Calculated properties

As measured, AlN (wurtzite, P63mc) has an electron affinity of 1.9 eV (298 K). We ran DFT-PBE on the (11-20) surface of wurtzite AlN (P63mc) (9.4 Å film) and found that its conduction band minimum below the vacuum level is 2.9 eV.
Measurements on LaIn3 (Pm-3m) find a = 4.739 Å. When LaIn$_{3}$ (Pm$\bar{3}$m, No. 221) is calculated with DFT-PBEsol, the cell parameter a is 4.704 Å, the D$_{calc}$ is 7.713 g/cc, the mean nearest-neighbor separation is 3.326 Å and the minimum distance between any two atoms is 3.326 Å.
When a neutral Mg-site vacancy in B4 MgO (36-atom supercell, Mg-rich conditions) is calculated with DFT-PBE, the E$_{f}$ is 8.5 eV.
When Ga substituting for Si (next to 4 C) in Si$_{2}$CGe (R3m, No. 160) (1/16 substitution) is calculated with DFT-PBE, the cell parameter a is 3.462 Å, the lattice constant c is 35.86 Å, the mean distance between the dopant and its 4 nearest neighbours is 2.154 Å and the atomic volume change ΔΩ/Ω$_{0}$ is 1.151 %.
We ran PET-OMAD-S+D3(BJ) (machine-learned potential) on MoSeTe (P6$_{3}$mc, No. 186) and found that its formation energy per atom is -0.5 eV atom⁻¹.
We ran LAK on HfGeSi$_{4}$N$_{8}$ (Pm, No. 6) and found that its directional harmonic mean hole mass ⟨1/m$_{h}$*⟩⁻¹ is 1.345 m0.
When ordered In$_{0.5}$Ga$_{0.5}$Se (P$\bar{6}$m2, No. 187) is calculated with PBE+D3(BJ), the cell parameter a is 3.898 Å and the lattice constant c is 16.27 Å.
We ran DFT (LDA) on the (010) face of Ga$_{2}$AlAs$_{2}$Sb (Cm, No. 8) (film thickness 4.2 Å) (remark: doubtful: it includes the strain energy of another functional's geometry) and found that its surface energy γ is 0.6 J m⁻².
We ran DFT-r2SCAN on the (0001) face of hexagonal close-packed Li (film thickness 10.0 Å) and found that its N(E) within ~0.2 eV of E$_{F}$ is 0.476 states/eV per atom.
We ran DFT-HSE06 on a sheet of GeSb2Se2Te2 (R3m) (1 layer) (remark: doubtful) and found that its conduction band minimum below the vacuum level is 4.6 eV.
When an ultrathin sheet of PdTaNbS$_{6}$ (Cm, No. 8) (1 layer thick) is calculated with r2SCAN+rVV10, the E$_{vac}$ − E$_{F}$ is 5.7 eV.
When LaY$_{3}$P$_{4}$ (I4/mmm, No. 139) is calculated with MACE-MPA-0 (machine-learned potential), the single-crystal elastic constant C44 is 45.22 GPa, the Poisson's ratio from the Hill-averaged bulk and shear moduli is 0.224, the v$_{L}$ (polycrystal) is 5.901 km/s, the S-wave velocity of the polycrystalline material is 3.520 km/s and the Debye temperature from elastic constants is 402.0 K.
We ran DFT-r2SCAN on an ultrathin sheet of Pb$_{3}$SnO$_{4}$ (Pmm2, No. 25) (1 layer thick) (remark: doubtful) and found that its conduction band minimum below the vacuum level is 2.3 eV.
We ran r2SCAN+D3(BJ) on a neutral In-site vacancy in In$_{4}$PN$_{3}$ (P$\bar{4}$3m, No. 215) (32-atom supercell) and found that its total spin moment m$_{s}$ of the cell is 2.943 μ_B and its largest local spin magnetic moment μ$_{spin}$ is 0.590 μ_B.
When a neutral Ba-site vacancy in BaZrO$_{3}$ (I4/mcm, No. 140) (vs. pure elements, 30 atoms/cell) is calculated with DFT-PBE, the E$_{f}$ is 8.3 eV.
We ran PBE+D4 on ordered In$_{0.75}$Ga$_{0.25}$Te$_{0.25}$Se$_{0.75}$ (P3m1, No. 156) (remark: doubtful: it includes the strain energy of another functional's geometry) and found that its formation energy per atom is -0.4 eV atom⁻¹.
We ran DFT-PBEsol on a neutral Al-site vacancy (site 1 of 3) in Ga$_{4}$Al$_{3}$As$_{7}$ (Cm, No. 8) (vs. pure elements, 28 atoms/cell) (remark: doubtful: it includes the strain energy of another functional's geometry) and found that its E$_{f}$ is 3.1 eV.
When the (10$\bar{1}$0) face of TiSiC$_{2}$ (P6$_{3}$mc, No. 186) (film thickness 13.8 Å) is calculated with AM05, the E$_{vac}$ − E$_{VBM}$ is 3.3 eV.
When the (111) face of RhAl$_{3}$ (Pm$\bar{3}$m, No. 221) (film thickness 8.9 Å) is calculated with DFT-PBE, the E$_{vac}$ − E$_{F}$ is 4.4 eV.
We ran WC on ordered Mg$_{0.6}$Zn$_{0.4}$O (Immm, No. 71) and found that its theoretical min. direct gap is 2.392 eV.
We ran HSE06@PBE on the (100) face of ordered Sn$_{0.5}$Si$_{0.5}$O$_{2}$ (I$\bar{4}$, No. 82) (film thickness 5.3 Å) and found that its theoretical bandgap energy is 4.3 eV.
We ran DFT-PBE on Zr$_{3}$NbB$_{8}$ (P6/mmm, No. 191) and found that its formation energy per atom is -0.9 eV atom⁻¹.
When the (10$\bar{1}$0) face of Sn$_{3}$SSe$_{2}$ (P$\bar{3}$m1, No. 164) (film thickness 14.4 Å) is calculated with DFT (LDA) (remark: doubtful: it includes the strain energy of another functional's geometry), the surface energy γ is 0.5 J m⁻².
Experimentally, GeO2 (P42/mnm) has a formation enthalpy of -138.7 kcal/mol (tetragonal, 298 K). We ran rSCAN on rutile GeO$_{2}$ (remark: doubtful: it includes the strain energy of another functional's geometry) and found that its formation energy per atom is -1.9 eV atom⁻¹.
We ran DFT-r2SCAN on ordered W$_{1.5}$Mo$_{0.5}$SO$_{3}$ (Cm, No. 8) and found that its m$_{e}$* is 0.74 m0.
When Ga substituting for Sb in Mg$_{4}$InSb (R$\bar{3}$m, No. 166) (1/4 substitution) is calculated with DFT-PBEsol, the ΔE$_{sub}$ is 0.4 eV.
When undoped SiC (6H, P63mc) is measured, the band gap is 3.0 eV (300 K). We ran RPBE on Ga substituting for Si (site 3 of 3) in 6H-SiC (1/24 substitution) and found that its theoretical largest energy gap near the Fermi level is 1.794 eV and its theoretical HOMO-LUMO energy gap ΔE$_{HL}$ is 0.000 eV.
When the (001) face of RuNiGeSi (P2$_{1}$, No. 4) (film thickness 4.7 Å) is calculated with DFT-PBEsol, the mean nearest-neighbor separation is 2.307 Å, the slab thickness d between the centres of the outermost atoms is 3.632 Å and the minimum distance between any two atoms is 2.245 Å.
When a neutral P-site vacancy in ordered GaP$_{0.25}$As$_{0.75}$ (I$\bar{4}$2m, No. 121) (vs. pure elements, 32 atoms/cell) is calculated with PBE+D3 (remark: doubtful: it includes the strain energy of another functional's geometry), the E$_{f}$ is 3.2 eV.
We ran DFT-PBEsol on a neutral Se-site vacancy (next to 1 Cd and 3 Zn) in Cd$_{4}$Zn$_{2}$S$_{3}$Se$_{3}$ (P3m1, No. 156) (36-atom supercell) and found that its theoretical largest energy gap near the Fermi level is 0.857 eV and its theoretical HOMO-LUMO energy gap ΔE$_{HL}$ is 0.857 eV.
We ran DFT-PBEsol on the (11$\bar{2}$0) face of FePd (R$\bar{3}$m, No. 166) (film thickness 4.0 Å) and found that its mean nearest-neighbor separation is 2.501 Å, its slab thickness d between the centres of the outermost atoms is 2.670 Å and its minimum distance between any two atoms is 2.294 Å.
In the lab, Cs2PtCl6 (Fm-3m) shows a volume of 29.41 Å³/atom (diffraction). When vacancy-ordered double perovskite Cs2PtCl6 (Fm-3m, no. 225) is calculated with DFT-PBE, the atomic volume is 33 Å³ per atom.